Simulation summary

Formula & Space group & Functional & Result & measured \\
\hline
ScZrAu$_2$ & P4/mmm & r2SCAN & plasma frequency 4.68 eV; rms Fermi velocity 5.15 ×10⁵ m/s; resistivity times mean free path 12.5 ×10⁻¹⁶ Ω m²; lowest plasma frequency 3.11 eV; highest plasma frequency 5.29 eV; resistivity times mean free path along best axis 9.88 ×10⁻¹⁶ Ω m² & - \\
LaAlSi2 & Pnma & r2SCAN & plasma frequency 3.06 eV; rms Fermi velocity 4.10 ×10⁵ m/s; resistivity times mean free path 23.2 ×10⁻¹⁶ Ω m²; lowest plasma frequency 2.31 eV; highest plasma frequency 3.94 eV; resistivity times mean free path along best axis 14.3 ×10⁻¹⁶ Ω m² & - \\
Ti$_6$VRh$_5$ & Cmmm & r2SCAN & plasma frequency 3.64 eV; rms Fermi velocity 3.28 ×10⁵ m/s; resistivity times mean free path 13.0 ×10⁻¹⁶ Ω m²; lowest plasma frequency 2.99 eV; highest plasma frequency 4.53 eV; resistivity times mean free path along best axis 8.62 ×10⁻¹⁶ Ω m² & - \\
Mg7Zn3 & P63mc & r2SCAN & plasma frequency 4.46 eV; rms Fermi velocity 6.74 ×10⁵ m/s; resistivity times mean free path 17.8 ×10⁻¹⁶ Ω m²; lowest plasma frequency 4.31 eV; highest plasma frequency 4.75 eV; resistivity times mean free path along best axis 15.7 ×10⁻¹⁶ Ω m² & - \\
PdCu$_4$Zn$_4$ & I4/mmm & r2SCAN & plasma frequency 8.06 eV; rms Fermi velocity 10.4 ×10⁵ m/s; resistivity times mean free path 8.20 ×10⁻¹⁶ Ω m²; lowest plasma frequency 7.96 eV; highest plasma frequency 8.27 eV; resistivity times mean free path along best axis 8.03 ×10⁻¹⁶ Ω m² & - \\
Ti$_3$RhP$_2$ & P$\bar{4}$m2 & r2SCAN & plasma frequency 2.33 eV; rms Fermi velocity 2.00 ×10⁵ m/s; resistivity times mean free path 19.6 ×10⁻¹⁶ Ω m²; lowest plasma frequency 1.81 eV; highest plasma frequency 2.55 eV; resistivity times mean free path along best axis 17.1 ×10⁻¹⁶ Ω m² & - \\
Co$_2$FeGa & Fm$\bar{3}$m & r2SCAN & plasma frequency 5.96 eV; rms Fermi velocity 6.80 ×10⁵ m/s; resistivity times mean free path 11.1 ×10⁻¹⁶ Ω m²; spin polarisation of current 92 % & - \\
La$_6$C$_2$O$_3$N & C2/m & r2SCAN & plasma frequency 3.05 eV; rms Fermi velocity 6.10 ×10⁵ m/s; resistivity times mean free path 32.7 ×10⁻¹⁶ Ω m²; lowest plasma frequency 2.91 eV; highest plasma frequency 3.30 eV; resistivity times mean free path along best axis 28.8 ×10⁻¹⁶ Ω m² & - \\
Zr$_2$Cr$_2$Ge$_2$C & C2/m & r2SCAN & plasma frequency 2.52 eV; rms Fermi velocity 2.53 ×10⁵ m/s; resistivity times mean free path 21.1 ×10⁻¹⁶ Ω m²; lowest plasma frequency 2.36 eV; highest plasma frequency 2.63 eV; resistivity times mean free path along best axis 20.0 ×10⁻¹⁶ Ω m² & - \\
PtSi & I4/mcm & r2SCAN & plasma frequency 3.19 eV; rms Fermi velocity 7.04 ×10⁵ m/s; resistivity times mean free path 35.5 ×10⁻¹⁶ Ω m²; lowest plasma frequency 2.67 eV; highest plasma frequency 4.05 eV; resistivity times mean free path along best axis 23.0 ×10⁻¹⁶ Ω m² & PtSi (Pnma): plasma energy 3.69 eV (film, IR ellipsometry) \\
La$_3$Au$_2$Al$_4$ & C2/m & r2SCAN & plasma frequency 2.99 eV; rms Fermi velocity 3.38 ×10⁵ m/s; resistivity times mean free path 20.3 ×10⁻¹⁶ Ω m²; lowest plasma frequency 2.02 eV; highest plasma frequency 3.87 eV; resistivity times mean free path along best axis 12.7 ×10⁻¹⁶ Ω m² & - \\
CuAu$_3$GaAl & P2$_1$/m & r2SCAN & plasma frequency 5.90 eV; rms Fermi velocity 9.60 ×10⁵ m/s; resistivity times mean free path 14.3 ×10⁻¹⁶ Ω m²; lowest plasma frequency 5.38 eV; highest plasma frequency 6.24 eV; resistivity times mean free path along best axis 12.6 ×10⁻¹⁶ Ω m² & - \\